Computed values

Sn₂GeSi₃N₈ (Pm, No. 6), [010]–[100] shear strain: +1.5% by PBE -> calculated energy band gap 1.83 eV
HgPBr (Cm, No. 8), +1.5% equibiaxial strain in (001) by r²SCAN+rVV10 -> D(E) averaged from about 0.2 eV below to about 0.2 eV above E_F 0.067 states/eV per atom
cubic CdS (F-43m, No. 216) by PBE (remark: doubtful) -> total (electronic + ionic) dielectric constant 10.3 [experimental value: CdS (P63mc): static permittivity = 9.3]
SnPbO₃ (P4mm, No. 99) by GW (G0W0 from PBE) -> calculated energy band gap 2.89 eV [experimental value: SnPbO3 (Fd-3m): band gap = 2.8 eV (powder, UV-vis diffuse reflectance)]
trigonal Se, -2.4% equibiaxial strain in (0001) by PBE+D3(BJ) -> average volume per atom 23.6 Å³ per atom [experimental value: unstrained Se (P3121): volume = 26.10 Å³/atom (diffraction)]
CdPbSeTe (Amm2, No. 38), under an applied pressure of 2 GPa by PBE -> D(E) averaged from about 0.2 eV below to about 0.2 eV above E_F 0.120 states/eV per atom
zinc-blende InAs (F-43m), +2% uniaxial strain along [001], other dimensions held by PBE+D3(BJ)+SOC -> E_strain 2.769 meV atom⁻¹, applied uniaxial stress (σ > 0 for tension) 1.505 GPa
Al₃LuO₆ (R3, No. 146) by MACE-MPA-0+D3(BJ) (machine-learned potential) -> average volume per atom 9.6 Å³ per atom
Nb₂HfN₃ (P-3m1, No. 164) by PBEsol -> ΔE_f -1.43 eV per atom
Al3BN4 (P-43m), +2.4% biaxial strain in the (001) plane by PET-OMat-S (machine-learned potential) -> E_strain 12.05 meV atom⁻¹, ⟨σ_∥⟩ (tension positive) 8.077 GPa
ordered In₀.₅Ga₀.₅N (Pmn2₁, No. 31), +1% equibiaxial strain in (001) by PBE -> lattice parameter along the a axis 3.421 Å, unit-cell parameter b 6.005 Å, unit-cell parameter c 5.445 Å, ρ 6.312 g/cc, average nearest-neighbor distance 2.022 Å, d_min(Ga–first shell) 1.961 Å
AlB₇As₈ (P-6m2, No. 187) by rev-vdW-DF2 -> directionally averaged hole effective mass (harmonic mean) 0.387 m_0